PBE predicts that tetragonal PbSn intermetallic [#119] (remark: without LO-TO splitting) has a maximum zone-center phonon frequency (no LO-TO splitting) of 98 cm⁻¹.
PET-MAD-S 1.6+D3(BJ) (machine-learned potential) gives cubic barium tin lead oxide (Ba<sub>2</sub>SnPbO<sub>6</sub>) [#225] (biaxially strained by +1% in the (001) plane) (remark: without LO-TO splitting) a maximum zone-center phonon frequency (no LO-TO splitting) of 716 cm⁻¹.
PBE+D3(BJ) gives 2H-WSe2 [P63/mmc] (-1.5% biaxial strain in the (0001) plane) (remark: without LO-TO splitting) a maximum zone-center phonon frequency (no LO-TO splitting) of 309 cm⁻¹. In experiments on unstrained WSe2 (P63/mmc), the highest zone-centre phonon is 310 cm⁻¹ (resonant Raman scattering).
MACE-MPA-0 (machine-learned potential) predicts that CoNi3SiPb3 [Pm] (remark: doubtful: it relaxed to a cell whose proportions differ from the given one's by over 8%; without LO-TO splitting) has a maximum zone-center phonon frequency (no LO-TO splitting) of 406 cm⁻¹.
r2SCAN predicts that indium monoantimonide (InSb) (biaxially strained by -1.5% in the (001) plane) (remark: without LO-TO splitting) has a maximum zone-center phonon frequency (no LO-TO splitting) of 179 cm⁻¹. Measurements on unstrained InSb (zinc blende, F-43m) find a highest zone-centre phonon of 180 cm⁻¹ (Raman spectroscopy).
PBEsol gives tetragonal yttrium scandium nitride (YScN<sub>2</sub>) [#123] (remark: without LO-TO splitting) a maximum zone-center phonon frequency (no LO-TO splitting) of 526 cm⁻¹.
PBEsol predicts that tetragonal B<sub>2</sub>NP [#115] (remark: without LO-TO splitting) has a maximum zone-center phonon frequency (no LO-TO splitting) of 920 cm⁻¹.
PET-OMat-S (machine-learned potential) predicts that PbSi5N8 [I-4] (remark: without LO-TO splitting) has a maximum zone-center phonon frequency (no LO-TO splitting) of 983 cm⁻¹.